When Cu3AgO2 in R-3m, no. 166 is calculated with GGA-PBEsol (remark: without LO-TO splitting), the highest zone-center phonon frequency is 626 cm⁻¹.

We ran r²SCAN on LaAl2BiO6 in R32 and found that its computed band gap is 3.2 eV.

We ran GGA-PBEsol on Li2TaNbO6 in R-3 and found that its computed band gap is 2.8 eV.

We ran r²SCAN on GaIn3Te2S2 in P3m1, no. 156 and found that its mean electron effective mass is 0.15 electron masses.

When Mg2ZnO3 in P-3m1 (-2% uniaxial strain along [0001]) is calculated with SevenNet-0 (machine-learned potential), the lowest optical phonon at the zone centre (negative if imaginary) is 142.4 cm⁻¹.

We ran GGA-PBE on InAl3As4 in P-43m, no. 215 (uniaxial [110] strain of +0.5%) and found that its energy relative to the unstrained cell is 0.171 meV/atom and its uniaxial stress, positive in tension is 0.458 GPa.

When Au4Cd in R-3m is calculated with r²SCAN (remark: doubtful: it includes the strain energy of another functional's geometry), the formation energy is 0.0 eV per atom.

We ran GGA-PBEsol on GaPdCo6N2 in P4/mmm, no. 123 (+3% shear deformation between [110] and [001]) and found that its net magnetic moment is 0.7 μB per atom.

We ran SevenNet-l3i5 (machine-learned potential) on antifluorite Ca2Si and found that its shear modulus (Hill average) is 18.91 GPa, its Young's modulus (Hill average) is 47.99 GPa, its elastic constant C11 is 68.88 GPa, its elastic constant C12 is 17.53 GPa, its elastic constant C44 is 15.38 GPa and its Poisson's ratio (Hill average) is 0.269.

We ran GGA-PBE on In2NAs in P-4m2 and found that its shear modulus (Hill average) is 25.04 GPa, its Young's modulus (Hill average) is 67.40 GPa, its elastic constant C11 is 103.0 GPa, its elastic constant C12 is 56.91 GPa, its elastic constant C13 is 60.77 GPa and its elastic constant C33 is 93.19 GPa.

We ran GGA-PBEsol on Sr2NaSiI in P4mm, no. 99 (uniaxial [001] strain of -1%) and found that its energy relative to the unstrained cell is 0.431 meV/atom and its uniaxial stress, positive in tension is -0.269 GPa.

We ran GGA-PBEsol on a sheet of LuLaTe6 (+2.4% biaxial strain in its plane) and found that its work function is 5.1 eV.

We ran PW91 on ZnMg3 in Pm-3m, no. 221 and found that its density of states within about 0.2 eV of the Fermi level is 0.410 states/eV per atom and its mean Fermi velocity is 10.83 10⁵ m/s.

We ran r2SCAN+D3(BJ) on Mo2W2S5Se3 in P3m1, no. 156 ((0001) biaxial strain, ε∥ = +3.6%, ε⊥ = 0) (remark: without LO-TO splitting) and found that its highest zone-center phonon frequency is 429 cm⁻¹.

When CoAgRuTa in Pmmm, no. 47 is calculated with GGA-PBEsol, the computed band gap is 0.0 eV.

We ran GGA-PBEsol on PdNi in P4/mmm, no. 123 (22% unlike-species pairs, P4/mmm ordering) and found that its net magnetic moment is 0.5 μB per atom.

When AlTiHf3Si3 in Pm, no. 6 is calculated with PET-OMAD-S (machine-learned potential), the shear modulus (Hill average) is 81.94 GPa and the Young's modulus (Hill average) is 204.5 GPa.

When 14H-SiC in P3m1 (at 5 GPa) is calculated with GGA-PBEsol, the lattice constant a is 3.057 Å, the lattice constant c is 34.98 Å, the density is 3.293 g/cm³, the mean distance to the nearest neighbour is 1.872 Å, the shortest distance from C to its first shell of neighbours is 1.871 Å and the longest distance from C to its first shell of neighbours is 1.879 Å. In the lab, SiC (4-layer polytype, P63mc) at ambient pressure shows a density of 3.2 g/cm³ (ceramic, sintered, mixed 4H/6H, powder with 1.69 wt% O). In the lab, SiC (P3m1) at ambient pressure shows a = 3.08, c = 35.277 Å (diffraction).

We ran HSE06@PBE on tetragonal Ru2Si3 in P-4c2, no. 116 (+1.5% (001) biaxial strain) and found that its computed smallest direct gap is 0.688 eV. When unstrained Ru2Si3 (high-temperature, P-4c2) is measured, the band gap is 0.44 eV (thermal gap).

We ran GGA-PBE on GaPSe4 in I-4, no. 82 and found that its static dielectric constant is 10.

We ran GGA-PBEsol on PbSi4C5 in I-4, no. 82 and found that its density is 5.465 g/cm³, its mean distance to the nearest neighbour is 1.922 Å, its lattice constant a is 7.132 Å, its lattice constant c is 4.536 Å and its mean distance from the Pb site to its 4 nearest neighbours is 2.223 Å.

When WTiO4 in Cmmm is calculated with GGA-PBE, the lattice constant a is 6.686 Å, the lattice constant b is 6.926 Å, the lattice constant c is 2.874 Å, the density is 7.378 g/cm³, the mean distance to the nearest neighbour is 1.991 Å and the shortest distance from O to its first shell of neighbours is 1.972 Å.

We ran AM05 on HfW2MoN4 in P-3m1 (+3% biaxial strain in the (10-10) plane, other dimensions held) and found that its density of states within about 0.2 eV of the Fermi level is 0.383 states/eV per atom.

When NiTi3Si4 in Pm, no. 6 is calculated with GGA-PBEsol, the density of states at the Fermi level is 0.484 states/eV per atom.

When VHfNa2O4 in P4/mmm, no. 123 is calculated with LDA, the net magnetic moment is 0.2 μB per atom.

We ran MACE-MPA-0+D3(BJ) (machine-learned potential) on wurtzite AlN (+3.6% shear deformation between [0001] and [1-100]) and found that its energy relative to the unstrained cell is 4.470 meV/atom and its shear stress is 3.821 GPa.

When PbCl2 in Fm-3m, no. 225 (uniaxial [110] strain of -3%) is calculated with GGA-PBEsol, the density is 5.596 g/cm³, the mean distance to the nearest neighbour is 2.966 Å, the shortest distance from Pb to its first shell of neighbours is 2.966 Å, the longest distance from Pb to its first shell of neighbours is 3.022 Å and the mean transverse strain is 1.233 %. Experimentally, unstrained PbCl2 (orthorhombic, Pnma) has a density of 5.9 g/cm³ (298 K).

We ran revPBE on SrTiO3 in P4mm (+1.6% biaxial strain in the (001) plane) and found that its lowest optical phonon at the zone centre (negative if imaginary) is -186.6 cm⁻¹.

We ran PBE+D3(BJ) on GaInSe2 in R3m, no. 160 (uniaxial [11-20] strain of +1.2%) and found that its mean transverse strain is -0.313 %.

When TiHfO4 in P21, no. 4 (uniaxial [100] strain of +1%) is calculated with PET-MAD-S 1.6+D3(BJ) (machine-learned potential), the volume is 11 Å³ per atom.

When Ti2ZrHfO8 in Pmmm, no. 47 is calculated with r2SCAN+rVV10, the computed band gap is 2.3 eV.

We ran GFN1-xTB (tight binding) on AlGaP2 in P3m1, no. 156 and found that its volume is 22 Å³ per atom.